DFT results

| compound | method | formation energy from the elements [eV atom⁻¹] | expt. |
|---|---|---|---|
| layered LiCoO₂ | optB88-vdW | -1.8 | formation enthalpy = -678.1 kJ/mol, or -1.757 eV/atom (powder, 298 K, high-temperature oxide melt drop solution calorimetry) |